Computed values

- Nb3O7F (Cmmm): DFT-r2SCAN calculated energy band gap 1.3 eV; vs lab value: band gap 3.39 eV (powder, UV-Vis diffuse reflectance)